Benchmark for Mg3Au (P63cm)

Lattice constant c. In the lab it is 8.488 Å. Calculations give 8.519 Å with r²SCAN.

Lattice constant a. In the lab it is 8.072 Å. Calculations give 8.043 Å with r²SCAN.